Simulation summary

Crystal & Symmetry & System & expt. & Functional & Result \\
\hline
MgBaO2 & P3_121 & - & - & HSE06 & theoretical smallest direct gap 4.819 eV \\
ordered Cd0.4Zn0.6S & R3m & - & - & r²SCAN & theoretical smallest direct gap 1.851 eV \\
Zn3PCl2I & Pm & - & - & PBEsol & theoretical smallest direct gap 1.713 eV \\
PbCa2Br6 & C2/m & (001) plane strained biaxially by +1.2% & - & r2SCAN+rVV10 & theoretical smallest direct gap 3.821 eV \\
CS2 (carbon disulfide) & Cmce & pressure: 3 GPa & - & B3PW91 & theoretical smallest direct gap 3.678 eV \\
Al5PAs3Sb & Imm2 & - & - & HSE06 & theoretical smallest direct gap 1.827 eV \\
Cs2SiF6 & Fm-3m & - & - & PBEsol & theoretical smallest direct gap 7.233 eV \\
BeCd3Te3Se & R3m & - & - & HSE06 & theoretical smallest direct gap 1.872 eV \\
GaAlMg3Se6 & R3m & +3% strain along the [1-100] axis, no transverse cell relaxation & - & HISS+SOC & theoretical smallest direct gap 0.590 eV \\
OsScNaH6 & F-43m & - & - & r²SCAN & theoretical smallest direct gap 3.200 eV \\
ordered Mg0.25Zn0.75O & P3m1 & +0.75% [0001] uniaxial strain & Mg0.25Zn0.75O (alloy, P63mc): band gap = 3.83 eV (film, optical absorption) & PBE0 & theoretical smallest direct gap 3.604 eV \\
ordered Sc0.5Al0.5N & R3m & pressure: 8 GPa & - & HSE06 & theoretical smallest direct gap 4.435 eV \\
Zn4S3Se & P-4m2 & at 16 GPa & - & LDA & theoretical smallest direct gap 2.339 eV \\
In2Zn5S8 & I-4m2 & - & In2Zn5S8 (P3m1): band gap = 2.88 eV (powder, diffuse reflectance) & HSE06 & theoretical smallest direct gap 2.658 eV \\
SbN9 & R-3 & pressure: 8 GPa & - & HSE06+D3(BJ) & theoretical smallest direct gap 2.892 eV \\
AlGaScN3 & I4mm & pressure: 4 GPa & - & SCAN & theoretical smallest direct gap 1.214 eV \\
Mg2GeO4 (magnesium orthogermanate) & Imma & pressure: 8 GPa & Mg2GeO4 (spinel, Fd-3m): optical gap = 5.1 eV (film, spectroscopic ellipsometry) & rev-vdW-DF2 & theoretical smallest direct gap 3.365 eV \\
MgCaSe2 & Cmcm & in the CaMgS2 lattice & - & r²SCAN & theoretical smallest direct gap 2.801 eV \\
RbO2Cl & Cmcm & +0.5% biaxial strain in the (001) plane & - & HSE06 & theoretical smallest direct gap 4.706 eV \\
SnSrRb2S4 & I-42m & in the K2SrSnS4 lattice & - & HSE06 & theoretical smallest direct gap 3.482 eV \\
ilmenite-type zinc metasilicate & - & - & - & HSEsol & theoretical smallest direct gap 6.087 eV \\
SnAgCl3 & P1 & - & - & ωB97X & theoretical smallest direct gap 8.633 eV \\
VNO2F6 & Cmmm & - & - & HSE06+D3(BJ) & theoretical smallest direct gap 5.230 eV; shear modulus (Hill average) 9.55 GPa; Young's modulus (Hill average) 23.91 GPa; Poisson's ratio (Hill average) 0.252 \\
MgZn4SeTe4 & Imm2 & -1.2% uniaxial strain along [001] & - & M06-SX & theoretical smallest direct gap 2.400 eV \\
TiHf2S4Se2 & Cm & - & - & r2SCAN+D3(BJ) & theoretical smallest direct gap 1.139 eV \\
BaMgPH & P63mc & -3% biaxial strain in the (0001) plane, other dimensions held & - & DD-RSH-CAM & theoretical smallest direct gap 2.603 eV \\
SnIrNb & F-43m & - & - & DD-r2SCANH & theoretical smallest direct gap 1.599 eV \\
AlCoMnTa & F-43m & pressure: 3 GPa & - & HSE06 & theoretical smallest direct gap 1.557 eV \\
BiSnSbTe4 & R3m & - & - & DD-PBE0 & theoretical smallest direct gap 0.439 eV \\
TiMnRhSn & F-43m & on the lattice of TiMnCoSn & - & r²SCAN & theoretical smallest direct gap 0.415 eV \\
SnCa2GeS4 & P2/m & - & - & evGW0@r2SCAN & theoretical smallest direct gap 1.991 eV \\
hexagonal sodium phosphide & P6_3/mmc & - & - & BLYP & theoretical smallest direct gap 0.482 eV \\